Computed values

Within r²SCAN+D3(BJ)+SOC, Zr6ZnSn (Pm-3, No. 200) is found to have a density of states within about 0.2 eV of the Fermi energy of 1.048 states/eV per atom.
zinc selenide (ZnSe) (Fm-3m, No. 225) was studied in WC, where its density of states within about 0.2 eV of the Fermi energy equals 0.362 states/eV per atom and its mean Fermi speed equals 4.885 10⁵ m/s.
Within DFT-HSE06, Ba2CoAuN (P4/mmm, No. 123) (at 1.5 GPa) is found to have a density of states within about 0.2 eV of the Fermi energy of 0.373 states/eV per atom.
Within LAK, Zr4NiCu (I422) is found to have a density of states within about 0.2 eV of the Fermi energy of 0.992 states/eV per atom.
discandium carbide (Sc2C) (P-3m1, No. 164) (-0.5% biaxial strain in the (0001) plane) was studied in r²SCAN+D3(BJ)-ATM, where its density of states within about 0.2 eV of the Fermi energy equals 0.745 states/eV per atom, its mean Fermi speed equals 2.213 10⁵ m/s, its strain energy equals 0.735 meV/atom and its mean in-plane stress (negative in compression) equals -1.317 GPa.
Within HSE12, CrIrSe (Cmcm, No. 63) (on the lattice of CrIrTe) is found to have a density of states within about 0.2 eV of the Fermi energy of 0.212 states/eV per atom.
Measurements on unstrained NbCo2Al (Fm-3m) find an ordered moment of 0.67 μB (for Co). Within r²SCAN+SOC, Heusler NbCo2Al (+0.8% biaxial strain in the (001) plane) is found to have a density of states within about 0.2 eV of the Fermi energy of 0.213 states/eV per atom, a maximum local spin moment of 1.189 Bohr magnetons and a maximum absolute local orbital moment of 0.033 Bohr magnetons.
MoNiGe (Imma, No. 74) was studied in SOGGA, where its density of states within about 0.2 eV of the Fermi energy equals 0.638 states/eV per atom.
Within DFT (LDA), VGa (Cmmm, No. 65) is found to have a density of states within about 0.2 eV of the Fermi energy of 0.687 states/eV per atom, a mean Fermi speed of 4.123 10⁵ m/s, a G_VRH of 63.86 GPa, an aggregate Young's modulus Y (VRH) of 171.1 GPa, a ν (Hill average) of 0.340 and a longitudinal sound velocity v_l (polycrystalline) of 5.888 km s⁻¹.
Within DFT-HSE06, ordered PtTa0.75Nb0.25 (I4/mmm, No. 139) (on the lattice of Pt4NbV3) is found to have a density of states within about 0.2 eV of the Fermi energy of 0.329 states/eV per atom.
MoAu3 (P63/mmc, No. 194) (on the lattice of MoIr3) was studied in PBEsol+SOC, where its density of states within about 0.2 eV of the Fermi energy equals 0.992 states/eV per atom.
Within DFT-r2SCAN, SnSi4C (Imm2, No. 44) is found to have a density of states within about 0.2 eV of the Fermi energy of 0.114 states/eV per atom.
MgTaRu2 (Fm-3m) was studied in DFT-PBEsol, where its density of states within about 0.2 eV of the Fermi energy equals 0.745 states/eV per atom, its mean Fermi speed equals 4.116 10⁵ m/s, its G_VRH equals 98.09 GPa, its aggregate Young's modulus Y (VRH) equals 255.8 GPa, its C11 equals 346.4 GPa and its C12 equals 152.7 GPa.
Within DFT-PBEsol, Ta2NbTi3C3 (P3m1, No. 156) is found to have a density of states within about 0.2 eV of the Fermi energy of 1.020 states/eV per atom.
Within rVV10, Ti2TaS5Se (P3m1, No. 156) (at 3 GPa) is found to have a density of states within about 0.2 eV of the Fermi energy of 0.352 states/eV per atom.
BaPtAs2 (P2/m, No. 10) was studied in MS2, where its density of states within about 0.2 eV of the Fermi energy equals 0.122 states/eV per atom.
Within N12, LuIr (P63/mmc, No. 194) (+2.4% uniaxial strain along [0001]) is found to have a density of states within about 0.2 eV of the Fermi energy of 0.960 states/eV per atom, a mean Fermi speed of 3.215 10⁵ m/s, a strain energy of 2.434 meV/atom and a σ (uniaxial, tension positive) of 1.292 GPa.
ordered BaHf0.5Ti0.5RhSb2 (C222, No. 21) was studied in DFT-HSE06, where its density of states within about 0.2 eV of the Fermi energy equals 0.361 states/eV per atom.
Within HSE12, TaWCN (Pmm2) is found to have a density of states within about 0.2 eV of the Fermi energy of 0.042 states/eV per atom.
NbCu3 (Pm-3m) was studied in DFT-PBEsol, where its density of states within about 0.2 eV of the Fermi energy equals 1.723 states/eV per atom and its mean Fermi speed equals 2.037 10⁵ m/s.
MnP-type nickel germanide (+3% uniaxial strain along [010]) was studied in SOGGA11, where its density of states within about 0.2 eV of the Fermi energy equals 0.384 states/eV per atom and its σ (uniaxial, tension positive) equals 2.174 GPa.
Within DFT-PBEsol, BaIrSiO6 (P312, No. 149) (+1% uniaxial strain along [11-20]) is found to have a density of states within about 0.2 eV of the Fermi energy of 0.610 states/eV per atom, a degree of spin polarisation around E_F of 28.16 % and a maximum local spin moment of 0.553 Bohr magnetons.
PtAsO2F6 (Cmmm, No. 65) was studied in r²SCAN+D3(BJ), where its density of states within about 0.2 eV of the Fermi energy equals 0.386 states/eV per atom, its degree of spin polarisation around E_F equals -91.42 % and its maximum local spin moment equals 0.348 Bohr magnetons.
LaYPtPd (Amm2, No. 38) was studied in DFT-PBEsol, where its density of states within about 0.2 eV of the Fermi energy equals 0.674 states/eV per atom, its mean Fermi speed equals 4.674 10⁵ m/s, its G_VRH equals 28.68 GPa, its aggregate Young's modulus Y (VRH) equals 77.96 GPa, its directionally averaged bare plasma frequency equals 4.414 eV and its ⟨ρλ⟩ (orientational average) equals 13.48 10⁻¹⁶ Ω m².
Within DFT-r2SCAN, InSnSb (P63mc) (-1.2% uniaxial strain along [0001]) (remark: doubtful) is found to have a density of states within about 0.2 eV of the Fermi energy of 0.366 states/eV per atom.
ordered Hf0.75Zr0.25 (P-6m2, No. 187) was studied in DFT (LDA), where its density of states within about 0.2 eV of the Fermi energy equals 0.911 states/eV per atom and its mean Fermi speed equals 3.226 10⁵ m/s.
Within DFT-PBEsol, ScZr3O (Pm-3m, No. 221) is found to have a density of states within about 0.2 eV of the Fermi energy of 1.030 states/eV per atom, a G_VRH of 63.40 GPa, an aggregate Young's modulus Y (VRH) of 162.7 GPa, a C11 of 195.4 GPa, a C12 of 89.60 GPa and a C44 of 71.55 GPa.
Within DFT-HSE06, Ta4Au (Fmmm, No. 69) is found to have a density of states within about 0.2 eV of the Fermi energy of 0.700 states/eV per atom.
Within PBEsol+SOC, ScAu2Sn (P4/mmm, No. 123) is found to have a density of states within about 0.2 eV of the Fermi energy of 0.563 states/eV per atom and a mean Fermi speed of 6.269 10⁵ m/s.
Within HISS+SOC, TiV2C (Cmcm) is found to have a density of states within about 0.2 eV of the Fermi energy of 0.444 states/eV per atom.
Pd2AgAs (Fm-3m, No. 225) (on the lattice of Pd2AgSb) was studied in GAM, where its density of states within about 0.2 eV of the Fermi energy equals 0.479 states/eV per atom and its mean Fermi speed equals 5.736 10⁵ m/s.
TiPt2S3Se3 (P3m1, No. 156) (-4.5% biaxial strain in the (0001) plane) was studied in optB88-vdW, where its density of states within about 0.2 eV of the Fermi energy equals 0.110 states/eV per atom, its strain energy equals 43.37 meV/atom and its mean in-plane stress (negative in compression) equals -7.419 GPa.